Computed values

DFT (PBE) run on Au1 Rb1 (#221), -3% biaxial strain in the (001) plane finished: volume = 35.6 Å³ per atom [experimental value: unstrained Au1 Rb1 (Pm-3m): volume 34.64 Å³/atom (diffraction)]
SevenNet-l3i5 (machine-learned potential) run on N3 Nb2 Zr1 (#12) finished: volume = 11.4 Å³ per atom